1. Tb2Ni2Al (Immm), (013) surface plane, spin-unpolarized: r²SCAN E_surf 1.40 J m⁻²
2. barium magnesium niobate (P-3m1), neutral Nb vacancy, at the Nb-rich extreme: r²SCAN E_f 14.42 eV
3. ZnAuB4C16N16 (C2/m): r2SCAN+rVV10 average volume per atom 15.3 Å³/atom
4. GePN3 (P21): HSE06 average volume per atom 12.0 Å³/atom
5. příbramite (copper antimony diselenide): HSE06 calculated E_g 1.23 eV; vs observed: band gap = 1.09 eV (approximate value)
6. β-gallium selenide (P6_3/mmc): HSE06 calculated minimum direct band gap 1.89 eV; vs observed: smallest direct gap = 1.97 eV (powder, diffuse reflectance)
7. Ir2Pd3 (R-3m): r²SCAN average volume per atom 14.6 Å³/atom
8. Y8ScAl7O24 (P-1): r2SCAN0 density ρ 5.36 g/cm³, decomposition energy (negative if stable) 20 meV per atom
9. Hf3ZrC2 (R-3m), dilute P dopant: r²SCAN ΔH_sol(P on C site) -2.14 eV, enthalpy of solution of P substituting for C at the solubility limit 1.61 eV, P_C defect relaxation volume ΔV_rel 8.8 Å^3
10. AlHf15N8 (Imm2): r²SCAN formation energy per atom -1.25 eV/atom
11. Cs3GaSe3 (P2_1/c): HSE06 calculated minimum direct band gap 3.34 eV
12. Ca3Co2O7 (Cmc2_1): r²SCAN surface V_O formation energy 1.27 eV
13. Zn16GaAl15O16N16 (Cm): r2SCANh net magnetic moment μ 0.00 μ_B/atom
14. barium metatantalate (Pbam): HSE06 HSE06 bulk modulus 134 GPa, shear modulus calculated with the HSE06 hybrid functional 71 GPa, Young's modulus E from the HSE06 hybrid functional 181 GPa
15. 1T-zirconium diselenide: r2SCAN+rVV10 average volume per atom 25.7 Å³/atom
16. Sc2CuSb4 (P-4m2): r2SCAN+rVV10 B_0 79 GPa